Calculations on Ga4AlBN4Sb2 [Cm] with r2SCAN+SOC (remark: doubtful: it includes the strain energy of another functional's geometry) yield an E_f of -0.1 eV/atom.

Calculations on CsHF2 [P63/mmc] with HSE yield a C33 of 25.73 GPa, a C44 of 0.91 GPa and a VRH Poisson's ratio of 0.422.

With r²SCAN, we obtain for Sc₅Co₄Pd [P4/mmm, no. 123] (-1% isotropic strain within the (001) plane) a volume of 15 A^3/atom.

Calculations on Cd3MgSe4 [R3m] with HSE yield an electron effective mass of 0.13 mₑ.

With r2SCAN+D3(BJ), we obtain for C₇H₁₁NO₅ [P-1, no. 2] (under uniaxial strain of -1% in the [010] direction) (remark: doubtful) a hole effective mass (harmonic mean over directions) of 6.033 mₑ.

Calculations on PbH₃Cl [Cmc2₁, no. 36] (at 1 gigapascals) with r2SCAN+D3(BJ) yield a volume of 17 A^3/atom.

Calculations on LaCsSeTe [R3m, no. 160] with TPSS yield a hole effective mass (harmonic mean over directions) of 0.591 mₑ.

Calculations on BaSrZrTiO6 [F-43m] (+1.5% uniaxial strain along [001]) with r²SCAN yield a ρ_calc of 5.641 g/cc, a mean nearest-neighbour distance of 2.166 angstrom, a d_min(Sr–first shell) of 2.865 angstrom, a longest Sr bond length in the first coordination shell of 2.892 angstrom and a mean transverse normal strain of -0.332 %.

Calculations on LiCN [Cc] (at 0.5 GPa) with HSE yield a computed Eg^dir of 6.786 eV, a Hill-averaged shear modulus GH of 7.76 GPa, a polycrystalline Young's modulus (Hill) of 21.35 GPa, a VRH Poisson's ratio of 0.375, a polycrystalline P-wave velocity of 5.474 km/s and a transverse acoustic velocity vT in polycrystalline form of 2.450 km/s.

Calculations on PdAg₂Se [Cmcm, no. 63] with r²SCAN yield an E_f of -0.2 eV/atom.

With PBEsol+D3, we obtain for HgAsP [I2₁2₁2₁, no. 24] a density of states N(E) averaged over approximately EF ± 0.2 eV of 0.106 states/eV per atom.

With r²SCAN, we obtain for post-aragonite strontium carbonate [Pmmn, no. 59] a volume of 12 A^3/atom. As measured, SrCO3 (Pnma) has a volume of 12.76 Å³/atom (diffraction).

With r2SCAN+rVV10, we obtain for Ta₃WSeTe₇ [R3m, no. 160] a ρ_calc of 8.925 g/cc, a mean nearest-neighbour distance of 2.751 angstrom, a lattice parameter a of 3.625 angstrom, a unit-cell edge length c of 83.31 angstrom and an average nearest-neighbor distance at the 6-coordinate Ta site of 2.785 angstrom.

Calculations on MgCuO₂ [I4mm, no. 107] with r2SCAN+D3(BJ) (remark: doubtful) yield an E_f of -1.6 eV/atom.

Calculations on ScSnH5 [Immm] with r²SCAN yield a volume of 13 A^3/atom.

Calculations on PbSn₄S₅ [R-3m, no. 166] (under uniaxial strain of +1.2% in the [0001] direction) with PET-OMat-S (machine-learned potential) yield a volume of 25 A^3/atom.

With DFT-LDA, we obtain for Mg₂IrCuO₆ [R3, no. 146] a density of states N(E) averaged over approximately EF ± 0.2 eV of 0.678 states/eV per atom.

Calculations on RbKHgSb [P6₃mc, no. 186] with WC (remark: doubtful: it includes the strain energy of another functional's geometry) yield an energy relative to the P-6m2 phase of -3.26 meV atom⁻¹.

With r2SCAN+SOC, we obtain for MnAuCoGe [F-43m] a computed band gap of 0.0 eV.

With r²SCAN, we obtain for Mg₂AgGaTe₃Se [Cm, no. 8] (ordered, space group Cm, 67% unlike pairs) a volume of 30 A^3/atom.

With DFT-LDA, we obtain for Cu₂ZnGeSe₄ (copper zinc germanium selenide) [I-4, no. 82] (remark: doubtful: it includes the strain energy of another functional's geometry) an E_f of -0.3 eV/atom.

With SevenNet-0+D3(BJ) (machine-learned potential), we obtain for CdAl₄Se₇ [C2/c, no. 15] a bulk modulus of 40 GPa.

Calculations on V9Nb2 [C2/m] with r²SCAN yield a volume of 14 A^3/atom.

Calculations on EuZnSbF [P4/nmm, no. 129] with HSE03 yield a net magnetic moment μ of 1.7 μB/atom.